In the lab, NbS (P-6m2) shows a volume of 15.55 Å³/atom (diffraction). NbS (P-6m2, hexagonal) was studied in r2SCAN+D3(BJ), where its volume equals 15.4 A^3/atom. Within r²SCAN, Mn4GaTl (Cmmm, orthorhombic) is found to have a volume of 13.0 A^3/atom. Within PET-OMat-S (machine-learned potential), NbMoSiC3 (P3m1, trigonal) (P3m1 ordered phase, 14% dissimilar pairs) is found to have a volume of 12.7 A^3/atom. As measured, Li3VO4 (Pmn21) has a volume of 10.65 Å³/atom (diffraction). Within PET-OMat-S (machine-learned potential), Li3VO4 (I4/mmm, tetragonal) is found to have a volume of 8.5 A^3/atom. In the lab, C4H8N2S2 (C2/c) at ambient pressure shows a volume of 9.57 Å³/atom (273 K, diffraction). Within r2SCAN+D3(BJ), C4H8N2S2 (C2/c, monoclinic) (under 4 GPa) is found to have a volume of 7.9 A^3/atom. CuPN2 (I-42d) (-0.8% biaxial strain in the (100) plane) was studied in vdW-DF-cx, where its volume equals 9.6 A^3/atom. ZnInAsSe (R3m, rhombohedral) was studied in WC, where its volume equals 25.4 A^3/atom. Within MACE-MPA-0 (machine-learned potential), Ta2Nb3Au (Cmmm) is found to have a volume of 18.1 A^3/atom. Within r²SCAN, ZnNi5 (P-62m, hexagonal) is found to have a volume of 10.8 A^3/atom. LaSc3As4Se4 (Pm) was studied in GGA-PBEsol, where its volume equals 20.5 A^3/atom. Within HISS, Nb6MnAl (Pm-3, cubic) is found to have a volume of 16.5 A^3/atom. Cs2TaI6 (P-3m1, trigonal) was studied in r²SCAN, where its volume equals 44.0 A^3/atom. Within HSE, NaLaZr2O6 (R3, rhombohedral) is found to have a volume of 13.5 A^3/atom. Within r²SCAN, CrNb2CN2 (I4/mmm, tetragonal) is found to have a volume of 10.5 A^3/atom. Within GGA-PBEsol, BeCuGaSe3 (Cm) (Cm order with 57% unlike pairs) (remark: doubtful: it relaxed to a cell whose proportions differ from the given one's by over 8%) is found to have a volume of 20.1 A^3/atom. Cu4Cd2SnSiS2Se6 (Cm, monoclinic) (+2% axial strain in the [001] direction) was studied in HSE, where its volume equals 23.1 A^3/atom. Mg2SSe (I41/amd, tetragonal) was studied in MACE-MPA-0 (machine-learned potential), where its volume equals 19.3 A^3/atom. Ti2BiSb3 (Fmm2, orthorhombic) (-0.5% (001) biaxial strain) was studied in r²SCAN, where its volume equals 22.2 A^3/atom. Within optPBE-vdW, RuRh2Ga3 (P4/mmm, tetragonal) is found to have a volume of 14.0 A^3/atom. In experiments on unstrained Sr2CuWO6 (I4/m), the volume is 12.32 Å³/atom (diffraction). Sr2CuWO6 (I4/m) (-0.75% biaxial strain in the (100) plane) was studied in CHGNet 0.3.0 (machine-learned potential), where its volume equals 12.9 A^3/atom. Experimentally, CS14 (R-3m) has a volume of 25.30 Å³/atom (diffraction). Within HSE06+D3, CS14 (R-3m, rhombohedral) is found to have a volume of 27.9 A^3/atom. Within r2SCAN+D3(BJ), SnSSe (Pm, monoclinic) is found to have a volume of 24.7 A^3/atom. B5NAs2Sb2 (R3m, rhombohedral) was studied in r²SCAN, where its volume equals 14.1 A^3/atom. AuGe4 (P3121, trigonal) was studied in r²SCAN, where its volume equals 19.7 A^3/atom.